Compound  Space group  System  Method  Remark  Result  measured
rock salt RbBr  -  geometry: r2SCAN-rVV10  r2SCAN+rVV10 with independent particles and HSE06's gap, at long wavelengths  -  index of refraction (n) 1.60; birefringence 0.000  refractive index 1.553 (single crystal, at 589 nm, 298 K)
bixbyite-type Tm2S3  -  -  HSE06+D3  4f levels left out  calculated direct band gap 3.08 eV  -
orthorhombic ZnGeN2  Pna21, orthorhombic  -  PBE+D3  -  calculated E_g 1.79 eV  band gap 3.2 eV
chalcopyrite CuGaSe2  -  -  r2SCANh  -  V/N 21.8 Å^3/atom  volume 21.76 Å³/atom (293 K, diffraction)
Bi2 Mo3 O12  P21/c, monoclinic  geometry optimized with r2SCAN  B3LYP  -  calculated E_g 4.08 eV  band gap 2.88 eV
L21 Ni2MnIn  -  -  HSEsol  -  length of lattice vector a 6.041 Å  a = 6.067 Å (L2_1 Heusler, cubic, 293 K, X-ray diffraction)
C14 TiCr2  -  -  LDA  -  formation energy from the elements -0.09 eV/atom  -
V  Im-3m, cubic  -  r2SCAN+D4  -  longitudinal sound velocity 6.07 km s⁻¹; shear sound velocity 2.15 km s⁻¹; T_D 295 K  longitudinal speed of sound 6023 m/s (293 K), transverse speed of sound 2.806 km/s (298 K, quasi-isotropic), Debye temperature 383 K (A2)
tetragonal CsPb2Br5  -  -  r2SCAN0  -  single-crystal elastic constant C33 14.7 GPa; single-crystal elastic constant C44 8.6 GPa; single-crystal elastic constant C66 15.6 GPa  -
zinc blende BP  -  -  r²SCAN  -  atomization energy per atom 5.27 eV/atom  cohesive energy 5.2 eV per atom (zincblende)
B2 CoAl  Pm-3m  -  optB86b-vdW  -  spin magnetic moment of Co 0.00 μB  -
Ag2 Nb1 P2 S8  Pnma, orthorhombic  -  rVV10  -  calculated direct band gap 1.55 eV  -